First-principles data

We ran GGA-PBE on Li₂MnCoP₂ [No. 115] (+1% isotropic strain within the (001) plane) (remark: without LO-TO splitting) and found that its highest optical phonon frequency at Γ is 406 cm-1.
We ran MACE-MPA-0 (machine-learned potential) on Li₂SeO₄ [No. 63] (remark: without LO-TO splitting) and found that its highest optical phonon frequency at Γ is 820 cm-1.
We ran revPBE+D3(BJ) on Cs₂O₆IBr [No. 8] (remark: without LO-TO splitting) and found that its highest optical phonon frequency at Γ is 731 cm-1.
When an atomically thin sheet of SnPtSe₂S₂ is calculated with MACE-MPA-0+D3(BJ) (machine-learned potential) (remark: without LO-TO splitting), the highest optical phonon frequency at Γ is 314 cm-1.
We ran r²SCAN on NbVN₂ [No. 25] (+1.6% isotropic strain within the (001) plane) (remark: without LO-TO splitting) and found that its highest optical phonon frequency at Γ is 620 cm-1.
We ran PET-OMat-S (machine-learned potential) on Ni2WSb [Fm-3m] (remark: without LO-TO splitting) and found that its highest optical phonon frequency at Γ is 157 cm-1.
When CaF2-type CoSi₂ (+2% biaxial strain in (001), no Poisson relaxation) is calculated with SevenNet-l3i5 (machine-learned potential) (remark: without LO-TO splitting), the highest optical phonon frequency at Γ is 284 cm-1.
We ran GGA-PBE on MoAg [No. 65] (remark: without LO-TO splitting) and found that its highest optical phonon frequency at Γ is 197 cm-1.
When Rh2O3 [R-3c] is calculated with GGA-PBE (remark: without LO-TO splitting), the highest optical phonon frequency at Γ is 589 cm-1.
We ran GGA-PBE on MgAgAs-type TiPtGe (-1% isotropic strain within the (111) plane) (remark: without LO-TO splitting) and found that its highest optical phonon frequency at Γ is 245 cm-1.
We ran GGA-PBE on CdHg₂SeTe₂ [No. 156] (remark: without LO-TO splitting) and found that its highest optical phonon frequency at Γ is 156 cm-1.
Measurements on Si0.75Ge0.25 (diamond-type random alloy, Fd-3m) find a highest zone-centre phonon of 502 cm⁻¹ (film, 300 K, Raman scattering). When GeSi₃ [No. 166] is calculated with GFN1-xTB (tight binding) (remark: without LO-TO splitting), the highest optical phonon frequency at Γ is 505 cm-1.
We ran PET-OMAD-S (machine-learned potential) on BaMoS4 [I41/a] (remark: without LO-TO splitting) and found that its highest optical phonon frequency at Γ is 495 cm-1.
When BaPd₂P₂ [No. 139] (initially I4/mmm) is calculated with GGA-PBEsol (remark: without LO-TO splitting), the highest optical phonon frequency at Γ is 294 cm-1.
When In2GaAs3 [P3m1] is calculated with GGA-PBE (remark: without LO-TO splitting), the highest optical phonon frequency at Γ is 260 cm-1.
We ran PET-MAD-S 1.6 (machine-learned potential) on InGaSb₂ [No. 156] (remark: without LO-TO splitting) and found that its highest optical phonon frequency at Γ is 204 cm-1.
When PbSrGe₂O₆ [No. 123] is calculated with SevenNet-0 (machine-learned potential) (remark: without LO-TO splitting), the highest optical phonon frequency at Γ is 603 cm-1.
We ran PET-OMat-S (machine-learned potential) on Pd4GeSi3 [Pm] (remark: without LO-TO splitting) and found that its highest optical phonon frequency at Γ is 351 cm-1.
We ran MACE-MPA-0 (machine-learned potential) on Pt5CoSi2Ge [Pm] (remark: without LO-TO splitting) and found that its highest optical phonon frequency at Γ is 359 cm-1.
When LiRuIn₂ [No. 225] (+4.5% biaxial strain in (110), no Poisson relaxation) is calculated with SevenNet-0 (machine-learned potential) (remark: without LO-TO splitting), the highest optical phonon frequency at Γ is 233 cm-1.
We ran PET-OMat-S (machine-learned potential) on Cr₃PO₇ [No. 160] (remark: without LO-TO splitting) and found that its highest optical phonon frequency at Γ is 1047 cm-1.
Experimentally, CaSe (Fm-3m) at ambient pressure has a highest zone-centre phonon of 168 cm⁻¹ (single crystal, infrared reflection). When rocksalt CaSe [No. 225] (at a pressure of 0.5 GPa) is calculated with SevenNet-0 (machine-learned potential) (remark: without LO-TO splitting), the highest optical phonon frequency at Γ is 151 cm-1.
We ran MACE-MPA-0 (machine-learned potential) on Co7FeNi8 [Fmmm] (remark: without LO-TO splitting) and found that its highest optical phonon frequency at Γ is 278 cm-1.
As measured, unstrained ZnO (P63mc) has a highest zone-centre phonon of 551.7 cm⁻¹ (single crystal, 10 K, inelastic neutron scattering). When ZnO (uniaxial [0001] strain of +2.4%) is calculated with LDA (remark: without LO-TO splitting), the highest optical phonon frequency at Γ is 576 cm-1.
When InGa₃Te₂Se₂ [No. 156] is calculated with vdW-DF-cx (remark: without LO-TO splitting), the highest optical phonon frequency at Γ is 286 cm-1.
When Mg₂TiHfO₆ [No. 146] (constrained to the Mg₂TiGeO₆ lattice) is calculated with GGA-PBEsol (remark: without LO-TO splitting), the highest optical phonon frequency at Γ is 741 cm-1.
When AuAgCd₂ [No. 225] (constrained to the AuAgZn₂ lattice) is calculated with GGA-PBE (remark: without LO-TO splitting), the highest optical phonon frequency at Γ is 187 cm-1.
We ran GGA-PBEsol on HgZnS₂ [No. 186] (uniaxial [11-20] strain of +2.4%) (remark: without LO-TO splitting) and found that its highest optical phonon frequency at Γ is 326 cm-1.
When CsI (Pm-3m) is measured, the highest zone-centre phonon is 63.7 cm⁻¹ (give or take 1.7). When CsI [Fm-3m] is calculated with WC (remark: without LO-TO splitting), the highest optical phonon frequency at Γ is 60 cm-1.
We ran LDA on ScAl3N4 [Pm-3m] (+3% uniaxial strain along [110]) (remark: without LO-TO splitting) and found that its highest optical phonon frequency at Γ is 748 cm-1.
We ran LDA on spinel MgIn₂O₄ [No. 227] (remark: without LO-TO splitting) and found that its highest optical phonon frequency at Γ is 588 cm-1.
In experiments on unstrained LiH (Fm-3m), the highest zone-centre phonon is 592 cm⁻¹ (zone-centre TO phonon). We ran PBEsol+D3(BJ) on LiH [No. 225] (uniaxial [111] strain of -1.6%) (remark: without LO-TO splitting) and found that its highest optical phonon frequency at Γ is 715 cm-1.